compound	symmetry	system	functional	calculated smallest direct gap [eV]	experiment
wurtzite GaP	No. 186	(112̄0) surface, slab thickness = 5.7 Å	GLLB-SC	2.587	GaP (P63mc): band gap 2.19 eV (nanostructure, film, 10 K, photoluminescence excitation)
chalcopyrite CdGeAs₂	-	(110) surface, slab thickness = 8.4 Å	r2SCAN meta-GGA	1.025	bulk CdGeAs2 (chalcopyrite, I-42d): band gap 0.53 eV (298 K)
B1 H4 Rb1	-	(001) surface slab, thickness ≈ 10 Å, indices referred to the ordered cell	revPBE	5.558	-
C1 Ca1 N2	No. 166	(112̄0) surface, slab thickness = 3.7 Å	PBE0@PBE	5.301	-
K4NaCl5	I4/m	-	HSE06@PBE	6.491	-
4H-SiC	No. 186	(101̄0) surface, d_slab = 8.0 Å, hydrogen termination	PBE0@PBE	4.434	bulk SiC (3C, F-43m): smallest direct gap 6.0 eV (298 K)
In2 S1 Se1	No. 164	freestanding sheet, number of layers: 2	HSE06@PBE	1.872	-
Zn2SSe	P63mc	(10-10) surface, 10.3 Å film	HSEsol	2.337	-
Na4 S1 Se1	No. 123	(101) surface, slab thickness = 15.3 Å	HSE06@PBE	3.106	-
Pt1 S2 Se2 Sn1	No. 12	freestanding sheet, number of layers: 2	rev-vdW-DF2	0.950	-
barium hafnium nitride (BaHfN₂)	No. 160	(112̄0) surface, slab thickness = 9.1 Å	HSE06 hybrid DFT	1.259	bulk BaHfN2 (P4/nmm): smallest direct gap 2.18 eV (298 K, diffuse reflectance)
α-GeSe	No. 62	freestanding sheet, number of layers: 2	DFT (PBE)	0.966	GeSe (Pnma): smallest direct gap 1.52 eV (nanostructure, 4 layers, diffuse reflectance)
AgCl	P63mc	(10-10) surface, 10.9 Å film	HSE06@PBE	2.761	bulk AgCl (phase not stated): smallest direct gap 5.46 eV (4.2 K, exciton peak plus binding energy, optical absorption)
O4 Si1 Sn1	No. 65	(010) surface, slab thickness = 12.7 Å	r2SCAN meta-GGA	2.327	-
As2 Se3	No. 12	freestanding sheet, 1L	HSE06@PBE	1.397	bulk As2 Se3 (phase not stated): smallest direct gap 2.2 eV (single crystal, optical absorption and photoconduction)
wurtzite CdS	No. 186	(112̄0) surface, slab thickness = 10.3 Å	PBE+D3	1.831	bulk CdS (wurtzite, P63mc): band gap 2.5 eV (bulk)
CsTlClI	P4mm	-	HSE06@PBE	3.063	-
magnesium tin oxide (MgSn₃O₄)	No. 107	freestanding sheet, 1L	PBE0@PBE	4.152	-
calcium fluoride (CaF₂)	No. 26	(010) surface, slab thickness = 12.5 Å	HSE06@PBE	8.025	bulk CaF2 (Fm-3m): smallest direct gap 12.1 eV (far-UV reflectance)
Cd1 Hg1 S1 Se1	No. 160	-	HSE06 hybrid DFT	0.733	-
orthorhombic MgSiN₂	No. 33	(100) surface, slab thickness = 8.0 Å	DFT-LDA	2.183	MgSiN2 (Pna21): smallest direct gap 6.35 eV (film, optical transmittance)
tin mercury selenide (SnHgSe₂)	No. 8	freestanding sheet, number of layers: 2	HSE06@PBE	1.822	-
rutile TiO₂	-	(100) surface, slab thickness = 9.2 Å	HSE06 hybrid DFT	3.939	bulk TiO2 (rutile, P42/mnm): smallest direct gap 3.2 eV
Mg1 Pb1 S1 Se1	No. 160	(112̄0) surface, slab thickness = 8.0 Å	HSE06@PBE	2.512	-